{"formula": "LuOI", "sg": "R-3m", "xc": "r²SCAN+rVV10", "magnetization M [Bohr magnetons per atom]": 0.00}
{"formula": "MgAlBO₄", "sg": "I4̄", "xc": "DFT-r2SCAN", "theoretical density [g/cc]": 2.94, "measured": "MgAlBO4 (sinhalite, Pnma): density 3.48 g/cm³ (single crystal)"}
{"formula": "MgCdSn", "sg": "F4̄3m", "xc": "r²SCANh", "theoretical VBM–CBM gap [eV]": 0.00}
{"formula": "K₂CrReO₆", "sg": "P6₃mc", "xc": "r²SCAN+U", "theoretical VBM–CBM gap [eV]": 1.75}
{"formula": "TlAsO₃", "sg": "Pbcm", "xc": "DFT-PBE", "average volume per atom [A^3/atom]": 18.6}
{"formula": "HBO2", "sg": "P1", "xc": "r²SCAN+rVV10", "theoretical density [g/cc]": 2.34, "energy above the lowest-energy combination of other phases [meV/atom]": 50, "atomisation energy per atom [eV/atom]": 5.57, "measured": "HBO2 (I, cubic, P-43n): density 2.486 g/cm³"}
{"formula": "Li₂WS₄", "sg": "I4̄2m", "xc": "DFT-r2SCAN", "magnetization M [Bohr magnetons per atom]": 0.00}
{"formula": "Sc₄Rh₇Si₆", "sg": "Im3̄m", "xc": "DFT-PBE", "E_f [eV/atom]": -1.06}
{"formula": "Co3FeS8", "sg": "R-3", "xc": "DFT-r2SCAN", "E_f [eV/atom]": -0.05}
{"formula": "BaFeON", "sg": "I2₁2₁2₁", "xc": "a study of an altermagnet's splitting in HSE06 (with r²SCAN+rVV10's k-mesh correction)", "remark": "from a coarse k-mesh", "average altermagnetic spin splitting (HSE06) [eV]": 0.081}
{"formula": "K₃Au₃Sb₂", "sg": "R3̄m", "xc": "DFT-PBE", "average volume per atom [A^3/atom]": 31.8, "measured": "volume 29.83 Å³/atom (diffraction)"}
{"formula": "B₂H₅Cl", "sg": "P2₁", "xc": "DFT-HSE06", "theoretical VBM–CBM gap [eV]": 6.64}